First-principles data

rVV10 gives rhombohedral Bi2 S4 Sc1 (R-3m) a volume of 24 Å³/atom.
EAM (force field) predicts that Ta9Cu (Cmmm) (at 1.5 GPa) has a volume of 17 Å³/atom.
LDA gives orthorhombic Bi2 S2 Te1 (Immm) a volume of 31 Å³/atom.
rev-vdW-DF2 gives rhombohedral Bi3 Sb1 Te6 (R-3m) (under 2 GPa pressure) a volume of 33 Å³/atom.
SevenNet-0 (machine-learned potential) gives trigonal C5 Ge1 Si10 (P3m1) (under 8 GPa pressure) a volume of 12 Å³/atom.
GFN1-xTB (tight binding) predicts that orthorhombic As1 B7 N3 P3 (Imm2) (+2.4% [001] uniaxial strain) has a volume of 10 Å³/atom.
rev-vdW-DF2 gives tetragonal Bi2 O1 Se2 (P4/nmm) (under 2 GPa pressure) a volume of 24 Å³/atom.
r2SCAN+D3(BJ) gives monoclinic C₂H₅O₃Re (P2₁/c) (under 3 GPa pressure) a volume of 9 Å³/atom. In experiments on C2H5O3Re (P21/c) at ambient pressure, the volume is 11.16 Å³/atom (150 K, diffraction).
LDA predicts that orthorhombic Al1 Cu1 Ni1 (Imma) (under 4.5 GPa pressure) has a volume of 12 Å³/atom.
GFN1-xTB (tight binding) predicts that orthorhombic As1 B1 In3 P3 (Amm2) has a volume of 23 Å³/atom.
LDA gives Ta4NbGa3 (I4/mmm) a volume of 16 Å³/atom.
r2SCAN+D4 predicts that nitronium nitrate (N₂O₅) (under 0.5 GPa pressure) has a volume of 11 Å³/atom. In experiments on N2O5 (P63/mmc) at ambient pressure, the volume is 11.89 Å³/atom (diffraction).
r2SCAN+D3(BJ) gives HfPtVS6 (P-31c) a volume of 20 Å³/atom.
r2SCAN predicts that TiCo2B4 (Immm) has a volume of 8 Å³/atom.
MS1 predicts that Pt5CuP (P4/mmm) has a volume of 14 Å³/atom.
r2SCAN predicts that orthorhombic Sn2 Sr3 Zn2 (Immm) has a volume of 31 Å³/atom.